Simulation summary

At the PBE level, 1T-zirconium disulfide shows a mean atomic volume of 26.5 Å³/atom.
At the r²SCAN+rVV10 level, gamma-silver tungstate shows a mean atomic volume of 14.3 Å³/atom.
As measured, ZrNi (Cmcm) has a volume of 16.65 Å³/atom (diffraction). According to HSEsol, CrB-type ZrNi has a mean atomic volume of 16.0 Å³/atom.
In experiments on YbS (Fm-3m), the volume is 22.87 Å³/atom (diffraction). At the revPBE+D3 level, NaCl-type ytterbium monosulfide shows a mean atomic volume of 20.4 Å³/atom.
Measurements on NaCrSi2O6 (C2/c) find a volume of 10.46 Å³/atom (diffraction). At the LDA level, NaCrSi2O6 pyroxene shows a mean atomic volume of 10.1 Å³/atom.
Experimentally, Bi2WO6 (Pca21) has a volume of 13.53 Å³/atom (296 K, diffraction). According to PBEsol, russellite bismuth tungstate has a mean atomic volume of 13.6 Å³/atom.
In experiments on WO3 (P21/c), the volume is 13.24 Å³/atom (diffraction). At the PBE+U level, monoclinic WO3 (space group P21/c) shows a mean atomic volume of 14.2 Å³/atom.
As measured, BaBr2 (Pnma) has a volume of 33.90 Å³/atom (diffraction). According to rev-vdW-DF2, cotunnite-type barium bromide has a mean atomic volume of 33.6 Å³/atom.